Calculated properties

V$_3$Se$_4$ in C2/m | r²SCAN (remark: not the ground state; doubtful: it relaxed to a cell whose proportions differ from the given one's by over 8%) | volume per atom 19.7 Å3/atom; vs lab value: volume = 18.24 Å³/atom (diffraction)
IrNbTaTi in F$\bar{4}$3m, (1 1 0) facet, 8.9-Å-thick slab | MS-B86bl | DOS within ~0.2 eV of E$_F$ 1.060 states/eV per atom